Crystal, Space group, System, Method, Atomic volume [Å³/atom], lab value
TaPd7, I4/mmm, +1.5% biaxial strain in the (110) plane, EAM (force field), 15.4, -
C4H6N2O4, "P-1, no. 2", at a pressure of 1 GPa, r2SCAN+D3(BJ), 8.3, "C4H6N2O4 (P-1) at ambient pressure: volume = 9.08 Å³/atom (150 K, diffraction)"
BiAlO3, R-3c, -, HSE, 10.7, -
Ni7Zr2, "C2/m, no. 12", -, MACE-MPA-0 (machine-learned potential), 13.1, volume = 12.76 Å³/atom (diffraction)
Ge2Te5, "C2/m, no. 12", -, HSE, 33.0, -
BiLaTe, "P4/nmm, no. 129", -, r2SCANh, 32.8, -
GeSiTi, "Amm2, no. 38", "(010) biaxial strain, ε = +0.75%", CHGNet 0.3.0 (machine-learned potential), 15.2, -
ordered Mg0.25Cd0.75S0.5Se0.5, "Fmm2, no. 42", -, PET-OMAD-S (machine-learned potential), 25.8, -
In5AsSb4, Cmmm, -, PET-OMAD-S (machine-learned potential), 26.2, -
C4Si, R3m, +2.4% uniaxial strain along [0001], GGA-PBEsol, 7.7, -
hafnium monosilicide (HfSi), "P63/mmc, no. 194", -, GGA-PBEsol, 23.3, HfSi (Pnma): volume = 16.97 Å³/atom (diffraction)
Al5RhZr, "P4/mmm, no. 123", "(100) biaxial strain, ε = -2.4%", vdW-DF3-opt2, 16.4, -